DFT results

With HSE, we obtain for RbYO2 [R-3m] a calculated band gap of 5.15 eV. Experimentally, CoV2O6 (C2/m) has an ordered moment of 4.77 μB (for Co, 4 K, neutron powder diffraction). Experimentally, CoV2O6 (P-1) has a saturation moment per atom of 0.3556 μB (single crystal, in a saturating field, magnetisation). Calculations on CoV₂O₆ [I4/mmm, No. 139] with r²SCAN+U yield a largest atomic moment of 2.49 μB, a magnetisation of 0.00 T and a lead of parallel spins over the best other order of -13.8 meV per magnetic atom. Calculations on Zn₃Sn₂ON₄ [Cc, No. 9] with r²SCAN yield a density of 6.36 g/cm³, an energy above competing phases of 28 meV/atom and a cohesive energy of 3.66 eV/atom. With r²SCAN+rVV10, we obtain for BiCuSeCl₂ [Pnma, No. 62] a volume of 22.9 Å³/atom. Calculations on IrPS [Pmn21] with r²SCAN yield a net magnetic moment of 0.00 μB/atom. Calculations on SrMn₄O₅ [P1̄, No. 2] with r²SCAN+U yield a largest atomic moment of 4.19 μB, a magnetisation of 0.00 T and a lead of parallel spins over the best other order of -41 meV per magnetic atom. Calculations on LaTiO₂N [I4/mcm, No. 140] with r²SCAN+rVV10 yield a net magnetic moment of 0.00 μB/atom. With r²SCAN+U, we obtain for MnCrBr₆ [Fdd2, No. 43] a calculated band gap of 0.16 eV. Calculations on V₅F₁₂ [P2, No. 3] with r²SCAN+rVV10 yield a formation energy of -3.17 eV/atom. Calculations on LiCoFeO4 [Cm] with r²SCAN yield a calculated band gap of 0.34 eV. Calculations on Ba₃Fe₈Ge₂As₆ [Amm2, No. 38] (transition: Néel) with r²SCAN linear response, Monte Carlo yield a Néel temperature by linear response of 880 K. Calculations on Ni₉O₁₀ [Pmmm, No. 47] with r²SCAN+U yield a largest atomic moment of 1.66 μB, a magnetisation of 0.00 T, a size of the spin polarisation at Fermi level of 0.0 % and a lead of parallel spins over the best other order of -48.4 meV per magnetic atom.